{"compound": "TiV", "space_group": "No. 65", "method": "r2SCAN+D3(BJ)", "atomic volume [A^3/atom]": 14.7}
{"compound": "LaBiFe2O6", "space_group": "No. 146", "method": "r2SCAN meta-GGA", "atomic volume [A^3/atom]": 12.4}
{"compound": "TiOF2", "space_group": "P4/mmm", "method": "GW (G0W0 from PBE)", "computed bandgap [eV]": 4.22, "measured": "TiOF2 (cubic, Pm-3m): band gap 2.97 eV (powder, UV-Vis diffuse reflectance)"}
{"compound": "rhombohedral BTO", "system": "biaxially strained by +1.5% in the (0001) plane", "method": "DFT (PBE)", "energy relative to the unstrained structure [meV/atom]": 4.935, "mean biaxial stress (tension positive) [GPa]": 3.704}